Calculations on B2O4Pb [Cccm, #66] with MACE-MPA-0 (machine-learned potential) yield a mean atomic volume of 11.5 Å³ per atom.
Calculations on beta-MoSi2 (-1.5% strain applied along the [0001] axis) with SevenNet-0 (machine-learned potential) yield a mean atomic volume of 13.6 Å³ per atom. Experimentally, unstrained MoSi2 (I4/mmm) has a volume of 13.42 Å³/atom (diffraction).
With BEEF-vdW, we obtain for 1T-CNb2S2 (under an applied pressure of 1.5 GPa) a mean atomic volume of 16.1 Å³ per atom. When CNb2S2 (P-3m1) at ambient pressure is measured, the volume is 15.82 Å³/atom (diffraction).
With r2SCAN meta-GGA, we obtain for CrRu9V2 [P4/mmm, #123] a mean atomic volume of 13.3 Å³ per atom.